Simulation summary

Li2TaNbO6 in R-3, +3.6% (0001) biaxial strain / DFT (LDA) / volume per atom 10.7 Å3/atom
MgPt3N3F3 in Pm, -2% (001) biaxial strain / PET-MAD-S 1.6 (machine-learned potential) / volume per atom 13.1 Å3/atom
rock-salt InN in Fm-3m / SevenNet-0 (machine-learned potential) / volume per atom 13.1 Å3/atom; vs experiment: InN (P63mc): volume = 15.39 Å³/atom (diffraction)
AgAu4Al in P-6m2 / BLYP / volume per atom 19.0 Å3/atom
Co2NiSi6 in P-3m1 / PET-OMat-S (machine-learned potential) / volume per atom 12.9 Å3/atom
zinc oxide (ZnO) / PET-OMat-S (machine-learned potential) / volume per atom 12.4 Å3/atom; vs experiment: volume = 11.90 Å³/atom (293 K, diffraction)
Ag4VO4 in I-4 / DFT-PBE / volume per atom 15.5 Å3/atom
Zr2Al3C4 in P63/mmc / DFT-PBE / volume per atom 12.1 Å3/atom
Sr2TiNbO6 in Fm-3m / DFT-PBEsol / volume per atom 12.4 Å3/atom
CoNi2Sn6 in I4/mmm, -1.6% (001) biaxial strain / DFT-PBEsol / volume per atom 19.2 Å3/atom
GeSi3O8 in C2/m, +2.4% (001) biaxial strain / rigid-ion Morse (force field) / volume per atom 8.9 Å3/atom
KLiNb2O6 in R3 / SevenNet-0 (machine-learned potential) / volume per atom 13.2 Å3/atom